First-principles data

Task: estimate the r²SCAN result for a (100)-oriented slab of ordered Mg0.8Zn0.2O (slab thickness ca. 13 Å, Miller indices {211} in the underlying cubic lattice, Sn substitution at the outermost Mg positions).
Answer: calculated band gap 1.09 eV

Task: estimate the HSE06@PBE result for ordered Na0.5Li0.5Ta0.5Nb0.5O3 (R3).
Answer: calculated band gap 5.24 eV

When bulk HfSi2 (Cmcm) is measured, the band gap is 0 eV (metallic, no gap).
Task: estimate the vdW-DF result for a ZrSi2-type hafnium disilicide(001) slab (slab thickness = 9.1 Å).
Answer: calculated band gap 0.00 eV

Task: estimate the PBE result for the (100) surface of Ga2BAs3 (Imm2) (3.8 Å film).
Answer: calculated band gap 1.39 eV

Task: estimate the PBE result for a Ba2S3(110) slab (I41md) (slab thickness = 8.6 Å).
Answer: calculated band gap 2.17 eV

In the lab, bulk Y2O3 (Ia-3) shows a band gap of 5.5 eV.
Task: estimate the HSE06@PBE result for an A-type yttria(0001) slab (P-3m1) (slab thickness = 11.8 Å).
Answer: calculated band gap 5.74 eV

Q: What does PBEsol give for a (001)-oriented slab of In (indium) (thickness ~13 Å, Ag replacing the outermost In atoms)?
A: The calculated band gap is 0.00 eV.

Task: estimate the PBE0 result for Ru4Te5Se3 (R3).
Answer: calculated band gap 1.55 eV

Q: What does PBE give for a (100)-oriented slab of NiSi (nickel monosilicide) (approximately 8 Å thick)?
A: The calculated band gap is 0.00 eV.

Measurements on bulk InGaS3 (P61) find a band gap of 2.73 eV (imaging spectroscopic ellipsometry).
Q: What does HSE06@PBE give for an InGaS3(010) slab (Cc) (slab thickness = 10.0 Å)?
A: The calculated band gap is 1.46 eV.

In the lab, InP (F-43m) shows a band gap of 1.42 eV (zincblende, 0 K).
Task: estimate the HSE06 result for zinc-blende InP (F-43m).
Answer: calculated band gap 1.38 eV

Task: estimate the r²SCAN result for an Ir3Rh(010) slab (C2/m) (slab thickness = 4.1 Å).
Answer: calculated band gap 0.00 eV

Q: What does PW91 give for a L1₀-ordered AuAg(110) slab (slab thickness = 10.3 Å)?
A: The calculated band gap is 0.00 eV.

When In2O3 (R-3c) is measured, the optical gap is 3.7 eV (corundum (α)).
Q: What does PBEsol+D3(BJ) give for corundum-type indium(III) oxide (R-3c)?
A: The calculated band gap is 0.97 eV.

Task: estimate the PBEsol result for HfTa2Ge6 (C222).
Answer: calculated band gap 0.00 eV

Task: estimate the PBE0@PBE result for the (11-20) facet of LaYO3 (lanthanum yttrium oxide) (P3m1) (slab thickness = 7.6 Å).
Answer: calculated band gap 4.99 eV

Task: estimate the LDA result for a MgLiSn(110) slab (F-43m) (slab thickness = 9.0 Å).
Answer: calculated band gap 0.00 eV

Task: estimate the B3LYP result for ordered Sc0.625Al0.375N (Cmm2).
Answer: calculated band gap 2.21 eV

Task: estimate the LDA result for a nanosheet of Hf2ZrSe3Te3 (Cm) (layer count 1).
Answer: calculated band gap 0.00 eV

Task: estimate the r²SCAN result for the (010) surface of ScMnNi2P2 (Pmc21) (6.9 Å film).
Answer: calculated band gap 0.00 eV

Task: estimate the PBE result for a RbAuBr3(010) slab (C2/m) (slab thickness = 14.9 Å).
Answer: calculated band gap 0.94 eV

Experiment gives SnSSe (alloy, P-3m1) a band gap of 1.59 eV (nanostructure, diffuse reflectance).
Task: estimate the MS2 result for a nanosheet of SnSSe (P63mc) (4-layer stack).
Answer: calculated band gap 0.66 eV

Task: estimate the PBEsol result for the (100) surface of CoCu2 (C2/m) (18.4 Å film).
Answer: calculated band gap 0.00 eV

Task: estimate the PBEsol result for the (10-10) surface of MnCu (R-3m) (4.9 Å film) (remark: doubtful).
Answer: calculated band gap 0.00 eV